First-principles data

Calculations on AlMn2Pt5 in P4/mmm, No. 123 (elements: metals) with r2SCAN yield a lowest formation energy of an AB + BA antisite defect pair of -0.20 eV.

Calculations on AgLi3Sn in R3m, No. 160 with r²SCAN+rVV10 yield a magnetic moment per atom of 0.00 μB/atom.

With HSE06, we obtain for DyCu3S3 in R-3 (remark: 4f levels left out) a theoretical electronic band gap of 2.19 eV. Measurements on DyCu3S3 (trigonal, P-3) find a band gap of 1.6 eV (conductivity).

With HSE06, we obtain for Ag2HgGeSe3S in Pmn21 a theoretical electronic band gap of 0.83 eV.

Calculations on AgSbSe in Pnma, No. 62 (temperature: 300) with Boltzmann equation in r²SCAN yield an average lattice thermal conductivity at 300 K from the Boltzmann transport equation with r2SCAN of 0.82 W m-1 K-1, a 300 K lattice thermal conductivity (LTC) in the lowest-κ direction from r2SCAN Boltzmann transport calculations of 0.61 W m-1 K-1, a r2SCAN Boltzmann-transport lattice thermal conductivity anisotropy (highest/lowest direction) at 300 K of 1.83, a mean phonon Γ/ω at 300 K (r2SCAN BTE) of 5.81 % and a fractional contribution of intermode tunnelling to κph at T = 300 K from the phonon Boltzmann equation in r2SCAN of 11.07 %.

Calculations on CGd2O5 in Cmcm, No. 63 with an estimate of Ce³⁺'s light (PBEsol ΔSCF and a learned potential's force constants) yield an estimated Stokes shift of the Ce³⁺ emission of 0.19 eV and an estimated bandwidth of each component of the Ce³⁺ emission doublet at 300 K of 186 meV.

With r2SCAN, we obtain for CoSc8Zn2 in C2/m, No. 12 a shear modulus of 34 GPa and a Young modulus of 87 GPa.

Calculations on O3-NaO2Sc with HSE06 yield a theoretical min. direct gap of 6.54 eV.